CSi4 (I41/amd) by DFT (LDA) => DOS within ~0.2 eV of EF 0.099 states/eV per atom
Fe6GaGe (iron gallium germanide) (P4/mmm) by DFT-PBEsol => DOS within ~0.2 eV of EF 0.519 states/eV per atom, spin polarization near the Fermi level -61.09 %, GH 83.54 GPa, E_Hill 220.9 GPa, elastic modulus C11 262.4 GPa, elastic modulus C12 179.2 GPa
Hf3B2N (P-3m1), -2.4% axial strain in the [0001] direction by hybrid DFT (HSE06) => DOS within ~0.2 eV of EF 0.215 states/eV per atom, E_strain 6.834 meV/atom, uniaxial tensile stress (negative in compression) -6.803 GPa
Ti-Ni-In-Ga compound Ti2Ni4InGa (P4/mmm) by DFT (LDA) => DOS within ~0.2 eV of EF 0.992 states/eV per atom
RuNi2Si4 (R-3m) by DFT-PBEsol => DOS within ~0.2 eV of EF 0.466 states/eV per atom
W-Mn compound WMn4 (I4/m) by DFT-PBEsol => DOS within ~0.2 eV of EF 1.276 states/eV per atom, spin polarization near the Fermi level 42.71 %, largest single-site spin moment (m_max) 1.097 μ_B
Ba-Ag-Zn compound BaAgZn2 (R-3m) by DFT-PBEsol => DOS within ~0.2 eV of EF 0.671 states/eV per atom, mean Fermi speed 5.163 10⁵ m/s
ZrP (zirconium phosphide) (P63/mmc), lattice fixed to that of NpP by DFT (r2SCAN) (remark: doubtful: it relaxed to a cell whose proportions differ from the given one's by over 8%) => DOS within ~0.2 eV of EF 0.664 states/eV per atom, mean Fermi speed 3.989 10⁵ m/s
Mo2VN (molybdenum vanadium nitride) (P63/mmc) by DFT-PBEsol => DOS within ~0.2 eV of EF 0.781 states/eV per atom
Fe2ZrSi2 (iron zirconium silicide) (I4/mmm) by DFT-PBEsol => DOS within ~0.2 eV of EF 0.811 states/eV per atom
TaPCl (Cm), (001) plane strained biaxially by +2% by DFT (LDA) => DOS within ~0.2 eV of EF 0.279 states/eV per atom
Ca-In compound Ca2In (Cmc21) by optB88-vdW (remark: doubtful) => DOS within ~0.2 eV of EF 0.545 states/eV per atom
Pb5Bi2O2 (lead bismuth oxide) (P4/mmm), lattice fixed to that of Ba5Bi2O2 by MS-B86bl (remark: doubtful) => DOS within ~0.2 eV of EF 0.153 states/eV per atom
Fe-Sn compound Fe3Sn (P63/mmc), +1% axial strain in the [1-100] direction by DFT-PBEsol => DOS within ~0.2 eV of EF 0.665 states/eV per atom, spin polarization near the Fermi level -5.85 %, largest single-site spin moment (m_max) 2.252 μ_B, E_strain 0.659 meV/atom, uniaxial tensile stress (negative in compression) 1.452 GPa [lab value: unstrained Fe3Sn (P63/mmc): ordered moment 2.27 μB (single crystal, for Fe, 2 K, SQUID saturation magnetisation per Fe)]
BiSbSe3 (C2/m) by DFT-PBEsol => DOS within ~0.2 eV of EF 0.096 states/eV per atom
La-Mn-Ti-Sn compound LaMnTiSn2 (I-4m2) by DFT (r2SCAN) (remark: doubtful) => DOS within ~0.2 eV of EF 0.735 states/eV per atom, spin polarization near the Fermi level -25.99 %, largest single-site spin moment (m_max) 3.870 μ_B